[r2SCAN meta-GGA] Mn6Si3Ge [R3m], at 6 GPa: net magnetization = 1.0 μB/atom
[r2SCAN meta-GGA] Ta2Co3NiSi4 [P-4m2]: net magnetization = 0.1 μB/atom
[r2SCAN meta-GGA] Pd-Fe compound Pd3Fe [P63/mmc, No. 194]: net magnetization = 1.1 μB/atom [lab value: Pd3Fe (Pm-3m): saturation moment per atom = 1.1 μB (magnetic induction)]
[LDA+U] Pb2FeTaO6 [P4/mmm], -2.4% biaxial strain in the (110) plane (remark: not the ground state): net magnetization = 0.5 μB/atom
[WC] Fe2VCSn [P4/mmm, No. 123] (remark: not the ground state): net magnetization = 0.8 μB/atom
[MS-PBEl] copper manganese indium sulfide CuMn2InS4 [I-42m, No. 121]: net magnetization = 0.0 μB/atom
[DFT-LDA] nickel iron selenide NiFe2Se4 [C2/m, No. 12]: net magnetization = 0.5 μB/atom
[DFT-LDA] Mn-Pt-Ni compound MnPt3Ni4 [P4/mmm, No. 123], -1% (001) biaxial strain (remark: not the ground state): net magnetization = 0.3 μB/atom
[mBJ] RbCrTeO6 [P312, No. 149], at 10 GPa: net magnetization = 0.1 μB/atom
[HSE06 hybrid DFT] MnGe3Te4 [R-3m, No. 166]: net magnetization = 0.6 μB/atom
[DFT-LDA] V-Mn-Al compound VMnAl2 [P4/mmm, No. 123], +1.5% (001) biaxial strain: net magnetization = 0.5 μB/atom
[LDA (VWN)] D019 WCo3, ferromagnetic (remark: doubtful: the smearing may have much effect on the result): net magnetization = 0.0 μB/atom
[BLYP] iron silicide Fe5Si [P-62m, No. 189], +1% (0001) biaxial strain: net magnetization = 1.9 μB/atom
[r2SCAN meta-GGA] W-Ni compound W3Ni [Pm-3n, No. 223], constrained to the Cr3Ni lattice: net magnetization = 0.0 μB/atom
[HSE06 hybrid DFT] LaCrCl2F4 [I4/mmm, No. 139], magnetic moments reversed on every other (110) plane: net magnetization = 0.0 μB/atom
[DFT-LDA] sodium gold manganese telluride NaAu3MnTe4 [P-43m, No. 215]: net magnetization = 0.3 μB/atom